Computed values

PBE0 run on ZrSi2O6 (C222) finished: theoretical energy gap = 7.42 eV
DFT-LDA run on Co2PGe (P-6m2) finished: theoretical energy gap = 0.00 eV
PBE0 run on wurtzite gallium(III) antimonide, -1% biaxial strain in the (0001) plane finished: theoretical energy gap = 1.57 eV [experiment: GaSb (P63mc): band gap 0.84 eV (nanostructure, monochromated valence EELS onset)]
HSE06@PBE run on K2ZnSiSe4 (I-4), on the lattice of K2CdSiSe4 finished: theoretical energy gap = 2.83 eV
GGA-PBE run on Zr2CN (P4/mmm), +3% biaxial strain in the (100) plane finished: frequency of the lowest Γ-point optical mode (negative values denote imaginary frequencies) = 190.4 cm-1
PW91 run on TiNb3Co4 (P4/mmm), -1% biaxial strain in the (001) plane finished: density of electronic states g(E) within roughly 0.2 eV on either side of the Fermi level = 0.924 states/eV per atom, spin polarisation near the Fermi level = 38.28 %, largest atomic spin magnetic moment = 1.308 μ_B
GGA-PBEsol run on Co3PbC (Pm-3m) finished: magnetization M = 0.33 μB/atom
PW91 run on tungsten(IV) telluride, 2D form finished: ionization energy = 4.77 eV
RPBE run on MnRhNiSi (F-43m) (remark: without LO-TO splitting) finished: top zone-centre optical mode = 258 cm-1
GGA-PBEsol run on Ti3Co3Ge2Si (P-6), at 8 GPa finished: density of electronic states g(E) within roughly 0.2 eV on either side of the Fermi level = 0.732 states/eV per atom
GGA-PBE run on LaSm (R-3m) finished: theoretical energy gap = 0.00 eV
MACE-MPA-0 (machine-learned potential) run on B2 ScRu (Pm-3m), -3.6% uniaxial strain along [001] (remark: without LO-TO splitting) finished: top zone-centre optical mode = 178 cm-1
GGA-PBEsol run on VFeSb (F-43m), on the lattice of NbFeSb finished: largest atomic spin magnetic moment = 0.000 μ_B, Hill-averaged Poisson ratio = 0.328, aggregate compressional wave velocity VP = 4.902 km s⁻¹, polycrystalline transverse sound velocity = 2.481 km s⁻¹, Debye temperature ΘD from the average sound velocity = 321.9 K
GLLB-SC run on Ga2B2N3P (Pmm2), at 2 GPa finished: hole effective mass (harmonic mean over directions) = 1.307 m_0
revPBE run on aluminium (Fm-3m), +1% uniaxial strain along [111] finished: density of electronic states g(E) within roughly 0.2 eV on either side of the Fermi level = 0.387 states/eV per atom, average band velocity magnitude at EF = 15.18 10⁵ m/s
BLYP run on GeSi3O8 (P3m1) finished: theoretical min. direct gap = 4.777 eV
rev-vdW-DF2 run on AlBNP (Pmm2) finished: formation energy from the elements = 0.15 eV atom⁻¹
GGA-PBE run on ZnSnSSe (P4/mmm) finished: V/N = 22.3 Å3/atom
GGA-PBEsol run on MgZnO2 (Pmn2_1), -1.6% uniaxial strain along [001] finished: V/N = 11.9 Å3/atom
GGA-PBE run on Rb6GaAlO6 (Cm), -2.4% biaxial strain in the (001) plane finished: longest center-to-vertex distance in the O coordination polyhedron = 1.968 angstrom, lattice strain perpendicular to the (001) planes = 2.898 %
GGA-PBE run on cubic perovskite barium titanium oxide finished: V/N = 13.1 Å3/atom [experiment: volume 12.86 Å³/atom (diffraction)]
GGA-PBE run on PbSe, sheet finished: theoretical energy gap = 1.23 eV
PET-MAD-S 1.6 (machine-learned potential) run on CdPbSeTe (P3m1) finished: formation energy from the elements = -0.51 eV atom⁻¹
WC run on Pb3Hf2O7 (I4/mmm) (remark: doubtful: it includes the strain energy of another functional's geometry) finished: formation energy from the elements = -2.30 eV atom⁻¹